First-principles data

post-perovskite MgGeO3
functional: TPSS
volume per atom: 9.4 Å3/atom
lab value: MgGeO3 (C2/c): volume = 10.88 Å³/atom (293 K, diffraction)

CaSrBa2O4 (space group P2/m, no. 10), +1.8% shear strain between [100] and [010]
functional: hybrid DFT (HSE06)
computed electronic band gap: 3.61 eV

Sn2WZrSe4S4 (space group P-1, no. 2)
functional: PET-MAD-S 1.6 (machine-learned potential)
θ_D from the mean sound velocity: 233.8 K

CuRuTi4 (space group P4/mmm, no. 123), on the lattice of Ti4RuAg
functional: DFT-PBEsol
ρ_ph(300 K) in the ab plane: 16.72 μΩ cm
phonon-induced electrical resistivity in the c direction at 300 K: 45.27 μΩ cm
e-ph coupling constant: 0.233
mean free path of electrons at 300 K: 8.281 nm

VPt3 (space group Pm-3m), +2% uniaxial strain along [111]
functional: MN15-L
near-Fermi-level density of states (DOS, window half-width ≈ 0.2 eV): 1.026 states/eV per atom
spin polarization ratio near the Fermi energy: 67.43 %
largest atomic spin magnetic moment: 2.060 Bohr magnetons
lab value: unstrained VPt3 (phase not stated): ordered moment = 1 μB (for V, 1.7 K, atomically ordered)

CsC2O2 (space group C2/m, no. 12), +2.4% uniaxial strain along [010]
functional: N12-SX
computed lowest direct band-gap energy E_dir: 4.354 eV

LuRb3BrCl5 (space group P1, no. 1)
functional: DFT-PBEsol
aggregate shear-wave velocity V_S: 1.249 km s⁻¹
θ_D from the mean sound velocity: 128.3 K

PbFCl-type BiOBr
functional: hybrid DFT (HSE06)
remark: doubtful: it relaxed to a cell whose proportions differ from the given one's by over 8%
computed lowest direct band-gap energy E_dir: 3.717 eV
lab value: smallest direct gap = 3.0 eV (293 K, optical absorption)

Ti2Si (space group P4/nmm, no. 129)
functional: PBEsol+DMFT
largest long-lived d-shell local moment in the paramagnetic state: 0.244 Bohr magnetons
highest instantaneous on-site magnetic moment of the d electrons: 1.660 Bohr magnetons
QP mass enhancement: 1.250

Hf6W3Pd2Au (space group Cmmm)
functional: WC
remark: doubtful: it includes the strain energy of another functional's geometry
E_f: -0.35 eV/atom

LaScGa2 (space group P4/mmm), +1% uniaxial strain along [001], other dimensions held
functional: DFT (r2SCAN)
computed electronic band gap: 0.00 eV

CsKPt3Se4 (space group Fmm2)
functional: WC
E_f: -0.66 eV/atom

AlKSiO4 (space group I-4, no. 82)
functional: DFT-PBEsol
c13: 37.96 GPa
c33: 87.29 GPa
c44: 4.02 GPa
Poisson's ratio (Voigt–Reuss–Hill average): 0.367

GaPO4 (space group I-4, no. 82), +1.5% uniaxial strain along [110]
functional: DFT (LDA)
volume per atom: 14.6 Å3/atom
lab value: unstrained GaPO4 (P3121): volume = 12.60 Å³/atom (173 K, diffraction)

K2GeH6 (space group P-3m1)
functional: rMS-RPBEl
E_f: 0.04 eV/atom

W2CdBaO8 (space group I-4m2, no. 119)
functional: DFT (r2SCAN)
computed lowest direct band-gap energy E_dir: 3.771 eV

1T-HfS2, at 3 GPa
functional: B3LYP
computed lowest direct band-gap energy E_dir: 3.007 eV

CsRbMg3SiAs4 (space group P2), +1.5% shear strain between [010] and [100]
functional: DFT-PBEsol
remark: doubtful
orientationally averaged electronic relative permittivity ε_r,∞: 7.541
orientationally averaged refractive index in the long-wavelength limit: 2.746

Co4La2Sb3As (space group Amm2, no. 38)
functional: hybrid DFT (HSE06)
remark: doubtful: it relaxed to a cell whose proportions differ from the given one's by over 8%
E_f: -0.66 eV/atom

Cu3Au-type LiAu3, on the lattice of Au3Cu
functional: DFT-PBEsol
computed electronic band gap: 0.00 eV

Cu2PtTi (space group Cmcm, no. 63)
functional: hybrid DFT (HSE06)
near-Fermi-level density of states (DOS, window half-width ≈ 0.2 eV): 0.541 states/eV per atom

CuHg2GaSe2S2 (space group P1)
functional: PET-OMAD-S (machine-learned potential)
E_f: -0.36 eV/atom

TaZr2HfN4 (space group P3m1, no. 156)
functional: DFT (LDA)
computed electronic band gap: 0.00 eV

Ge2S3Se (space group Pm, no. 6), +2% biaxial strain in the (100) plane
functional: r2SCAN+rVV10
volume per atom: 21.2 Å3/atom

MoWGe4 (space group Cmmm)
functional: SCAN+rVV10
volume per atom: 14.8 Å3/atom

Na2MgHgF6 (space group R3)
functional: r2SCAN+SOC
volume per atom: 13.2 Å3/atom

BaAu2Si (space group Pmmn)
functional: SevenNet-l3i5 (machine-learned potential)
bulk modulus B: 49 GPa

InGaNAs (space group Pmn21, no. 31), -3% biaxial strain in the (001) plane, other dimensions held
functional: DFT (r2SCAN)
average nearest-neighbor distance: 2.089 Å
shortest Ga nearest-neighbour distance: 1.914 Å
distance from gallium to the furthest atom in its first coordination sphere: 1.914 Å

AgLa2Si (space group Fm-3m, no. 225)
functional: DFT (LDA)
remark: without LO-TO splitting
top zone-centre optical mode: 194 cm^-1

Zn4PbTe2Se3 (space group Cm, no. 8)
functional: HSEsol+SOC
electron band mass: 0.72 m0

AuTiZr2 (space group P4/mmm, no. 123), -0.8% biaxial strain in the (100) plane
functional: EAM (force field)
strain energy per atom: 1.241 meV per atom
mean biaxial stress (tension positive): -1.186 GPa

V4Ta2CN2 (space group C2, no. 5)
functional: BEEF-vdW
computed electronic band gap: 0.00 eV